DFT results

1. Mg₃SSe₂ in Immm, No. 71: GGA-PBEsol theoretical smallest direct gap 1.969 eV
2. RbBa₂TaO₅ in Immm, No. 71, (010)-oriented surface, 12.9 Å film: HSE06 theoretical smallest direct gap 2.930 eV
3. RhTeBr in P2₁/m, No. 11, 2D sheet, 4 layers: HSE12s theoretical smallest direct gap 1.594 eV
4. Sr₂HfTe₄ in Pbam, No. 55, (010)-oriented surface, 19.7 Å film: N12-SX theoretical smallest direct gap 1.326 eV
5. ScInS₃ in Cmc2₁, No. 36: r2SCAN+D3(BJ) theoretical smallest direct gap 2.088 eV
6. BiAlTe₃ in P2₁/m, No. 11: r²SCAN theoretical smallest direct gap 0.397 eV
7. BeHg₃S₄ in I4̄2m, No. 121: r2SCAN+D3(BJ) theoretical smallest direct gap 0.830 eV
8. Cs2CeCl6 in P-3m1, (0001) surface, 6.0 Å film: N12-SX theoretical smallest direct gap 4.149 eV
9. Cs₂RuO₂Cl₄ in I4/mmm, No. 139, (100)-oriented surface, 10.9 Å film: GGA-PBEsol theoretical smallest direct gap 0.968 eV
10. Al₂AsBi in I4̄2d, No. 122, (110)-oriented surface, 10.6 Å film: MS0 theoretical smallest direct gap 1.197 eV
11. Na3GaI4 in I4/mmm, (100) surface, 12.8 Å film: GGA-PBEsol theoretical smallest direct gap 2.362 eV
12. InAlPSb in Cc, (010) surface, 8.5 Å film: HSE06 theoretical smallest direct gap 1.967 eV
13. Li4CuNBr2 in Immm: HISS+SOC theoretical smallest direct gap 2.762 eV
14. cubic Rb₃Bi, (110)-oriented surface, 9.5 Å film: HSE06 theoretical smallest direct gap 0.243 eV
15. KClF₂ in R3̄m, No. 166, (112̄0)-oriented surface, 10.8 Å film: HSE06 theoretical smallest direct gap 5.218 eV
16. CaHgI₂ in R3̄m, No. 166, (112̄0)-oriented surface, 11.0 Å film: HSEsol theoretical smallest direct gap 3.894 eV
17. K₄InBr₅ in I4/m, No. 87: HISS theoretical smallest direct gap 3.971 eV, hole mass (harmonic mean over directions) 0.752 m_e
18. CsScCdBr₆ in P312, No. 149, (112̄0)-oriented surface, 3.5 Å film: HISS theoretical smallest direct gap 5.148 eV
19. IrPS₃Se in C2/m, No. 12, 2D sheet, 2 layers: rev-vdW-DF2 theoretical smallest direct gap 1.546 eV
20. fluorite cerium dioxide, (311)-oriented surface, 9.8 Å film: HSE06 theoretical smallest direct gap 3.644 eV; vs experimental value: bulk CeO2 (cubic fluorite, Fm-3m): smallest direct gap = 3.27 eV (powder, UV-vis absorption)
21. CsAcTe₂ in R3̄m, No. 166, (112̄0)-oriented surface, 9.7 Å film: HSE06 theoretical smallest direct gap 2.612 eV
22. Tl₂CdGeSe₄ in I4̄2m, No. 121, (001)-oriented surface, 6.7 Å film: GGA-PBEsol (remark: doubtful: the gap is so narrow that the bands may be crossed or inverted) theoretical smallest direct gap 0.047 eV; vs experimental value: bulk Tl2CdGeSe4 (tetragonal, I-42m): band gap = 1.71 eV
23. vacancy-ordered double perovskite potassium hexachlorotitanate in Fm3̄m, No. 225, (111)-oriented surface, 5.6 Å film: HSE06 theoretical smallest direct gap 3.710 eV
24. Cu₂ZnBr₄ in I4̄2m, No. 121, (101)-oriented surface, 5.0 Å film: HSEsol theoretical smallest direct gap 3.562 eV